Computed values

r2SCAN+rVV10 gives SbAsTe3 (P21/m) a mean atomic volume of 30.6 Å³/atom.
r2SCAN+rVV10 predicts that trifluoroborane (BF3) (Cmc21) has a mean atomic volume of 12.1 Å³/atom. Experimentally, BF3 (P-1) has a volume of 14.54 Å³/atom (diffraction).
r²SCAN gives the Ta3B4 (141) surface (Immm) an electron work function of 3.95 eV.
r²SCAN predicts that the ScAl7N8 (021) surface (Cm) has a surface energy per unit area of 2.13 J/m^2.
Boltzmann equation in PET-MAD, on a structure that the potential relaxed and DFT didn't gives Tl3GeTe3 (R-3) (temperature: 300) an average phonon linewidth-to-frequency ratio at room temperature from the Boltzmann transport equation with a machine-learned interatomic potential of 8.39 %.
GGA-PBEsol predicts that PaTcGe (Pnma) has a mass density of 12.14 g/cm3 and a density of states at the Fermi level of 0.81 per eV per atom.
r2SCAN+rVV10 predicts that Mo5Ru (P-3m1) has a magnetization M of 0.00 Bohr magnetons per atom.
r²SCAN predicts that Li3Mn3Sn2 (Pn-3m) has a shear modulus G of 29 GPa and a Young's modulus of 74 GPa.